DFT results

Q: What does SevenNet-0 (machine-learned potential) give for LaLuSc₂O₆ (lanthanum lutetium scandium oxide) (No. 164) (remark: without LO-TO splitting)?
A: The highest optical phonon frequency at Γ is 717 cm-1.

Task: estimate the PBEsol result for caesium hexafluorohafnate (No. 225) (external pressure of 5 GPa).
Answer: V/N 17.5 A^3/atom
Experimentally, Cs2HfF6 (P-3m1) at ambient pressure has a volume of 19.65 Å³/atom (diffraction).

Task: estimate the GFN1-xTB (tight binding) result for MoWS2Se2 (P-6m2) (+1.5% biaxial strain in the (0001) plane, other dimensions held).
Answer: m_h* (harmonic average over directions) 1.010 mₑ, strain energy per atom 4.916 meV atom⁻¹ and ⟨σ_∥⟩ (tension positive) 2.811 GPa

Task: estimate the GW (G0W0@PBE) result for Mg₃ZnO₄ (magnesium zinc oxide) (No. 166).
Answer: calculated band gap 5.45 eV

Q: What does PBE give for Ge₄S₂SeTe (No. 6) (+2% (001) biaxial strain, out-of-plane dimension fixed)?
A: The electron band mass is 0.25 mₑ.

Q: What does PBE give for Cs₂AgGaCl₆ (cesium silver gallium chloride) (No. 164) (ε_[0001] = +2.4%, uniaxial)?
A: The electron band mass is 0.73 mₑ.

Q: What does PBEsol give for TaNi2 (I4/mmm) (at 9 GPa)?
A: The D(E) averaged from about 0.2 eV below to about 0.2 eV above E_F is 0.438 states/eV per atom and the avg. Fermi velocity v_F is 4.208 10⁵ m/s.

Q: What does PET-OMat-S (machine-learned potential) give for Mo₃C₂P (No. 155)?
A: The C44 is 163.1 GPa.

Q: What does PBE+D3(BJ) give for KCu₃O₂ (potassium copper oxide) (No. 166) (external pressure of 2.5 GPa)?
A: The calculated minimum direct energy gap is 1.471 eV.

Q: What does PET-MAD-S 1.6 (machine-learned potential) give for Ti₂P₄Se (No. 187)?
A: The V/N is 22.8 A^3/atom.

Task: estimate the SCAN result for Pb₂SiC (No. 25) (ε_[001] = -3.6%, uniaxial).
Answer: D(E) averaged from about 0.2 eV below to about 0.2 eV above E_F 0.332 states/eV per atom and avg. Fermi velocity v_F 9.319 10⁵ m/s

Task: estimate the HSE06 result for Hf₂ZrSe₆ (hafnium zirconium selenide) (No. 162) (external pressure of 3 GPa).
Answer: calculated band gap 0.37 eV

Q: What does PBE+D3(BJ) give for CdSnO₂ (cadmium tin oxide) (No. 99) (at the lattice parameters of MgSnO₂)?
A: The mean nearest-neighbour (NN) spacing is 2.195 angstrom and the ⟨d⟩ from the Cd site to its 4 NNs is 2.244 angstrom.

Q: What does PET-OMat-S (machine-learned potential) give for MoRuPt4Si6 (Pm) (+1.12% shear strain between [010] and [001])?
A: The strain energy per atom is 0.628 meV atom⁻¹ and the shear stress τ is 1.216 GPa.

Task: estimate the PBE result for Li₂FeTe₂ (lithium iron telluride) (No. 115) (ferromagnetic (100) sheets with alternating magnetization).
Answer: net spin moment 0.00 μ_B/atom

Task: estimate the PBE result for Sn₂PbSi₅ (tin lead silicide) (No. 35).
Answer: mass per unit volume 4.629 g/cm3, mean nearest-neighbour (NN) spacing 2.508 angstrom, cell parameter a 8.304 angstrom, b lattice parameter 8.443 angstrom, cell length c 5.986 angstrom and ⟨d⟩ from the Pb site to its 4 NNs 2.724 angstrom

Q: What does MACE-MPA-0+D3(BJ) (machine-learned potential) give for tetragonal bismuth(III) oxychloride (ε_[110] = +3%, uniaxial) (remark: without LO-TO splitting)?
A: The highest optical phonon frequency at Γ is 457 cm-1.

Q: What does PBEsol give for H₂CdTiO₄ (No. 6)?
A: The ⟨d⟩ from the Ti site to its 6 NNs is 1.996 angstrom.

Q: What does optB88-vdW give for SiGe (P3m1)?
A: The V/N is 22.1 A^3/atom.

Task: estimate the SevenNet-0+D3(BJ) (machine-learned potential) result for CaBaHfZrO₆ (No. 6) (ε_[100] = +3%, uniaxial).
Answer: strain energy per atom 6.156 meV atom⁻¹ and stress along the uniaxial loading direction (positive for tension) 4.471 GPa

Q: What does PBE give for Hf₃TiO₈ (hafnium titanium oxide) (No. 10) (+1% (100) biaxial strain, out-of-plane dimension fixed)?
A: The strain energy per atom is 3.533 meV atom⁻¹ and the ⟨σ_∥⟩ (tension positive) is 4.796 GPa.

Q: What does revTPSS give for Zr2Ti3 (R-3m)?
A: The D(E) averaged from about 0.2 eV below to about 0.2 eV above E_F is 1.852 states/eV per atom.

Q: What does r²SCAN give for SiGe₇ (No. 38) (+2% [010] uniaxial strain, lateral dimensions fixed)?
A: The strain energy per atom is 4.446 meV atom⁻¹ and the stress along the uniaxial loading direction (positive for tension) is 3.005 GPa.

Task: estimate the CHGNet 0.3.0 (machine-learned potential) result for the Ag-Cu-Al compound Ag₄Cu₃Al (No. 25) (biaxial ε_∥ = +1%, (100) plane).
Answer: V/N 15.5 A^3/atom

Task: estimate the r²SCAN result for an isolated sheet of Sb₂SeTe₂ (remark: without LO-TO splitting).
Answer: highest optical phonon frequency at Γ 185 cm-1

Task: estimate the PBE result for NaCl-type aluminium arsenide.
Answer: mass per unit volume 4.515 g/cm3, mean nearest-neighbour (NN) spacing 2.656 angstrom, cell parameter a 5.312 angstrom and ⟨d⟩ from the Al site to its 6 NNs 2.656 angstrom
In experiments on AlAs (F-43m), the density is 3.7 g/cm³.

Q: What does MACE-MPA-0 (machine-learned potential) give for Cu2ScGaO4 (P-3m1)?
A: The C44 is 25.57 GPa, the Poisson's ratio (Hill) is 0.344, the polycrystalline longitudinal elastic wave velocity v_l is 6.120 km s⁻¹, the polycrystalline shear wave velocity is 2.985 km s⁻¹ and the Debye temperature (elastic) is 431.0 K.

Q: What does PBE give for PbZnS₂ (lead zinc sulfide) (No. 160)?
A: The V/N is 27.5 A^3/atom.

Task: estimate the PBE+D3(BJ) result for NaAuCl₂ (sodium gold chloride) (No. 156) (remark: doubtful: the gap is so narrow that the bands may be inverted).
Answer: m_h* (harmonic average over directions) 0.271 mₑ

Task: estimate the SevenNet-l3i5 (machine-learned potential) result for MoNiSi (molybdenum nickel silicide) (No. 216) (remark: without LO-TO splitting).
Answer: highest optical phonon frequency at Γ 412 cm-1

Q: What does PBE give for BiAlO₃ (bismuth aluminum oxide) (No. 160) (biaxial ε_∥ = -1.5%, (0001) plane)?
A: The calculated minimum direct energy gap is 2.932 eV.

Task: estimate the PET-OMat-S+D3(BJ) (machine-learned potential) result for Ge₅SiN₈ (No. 166).
Answer: incompressibility 227 GPa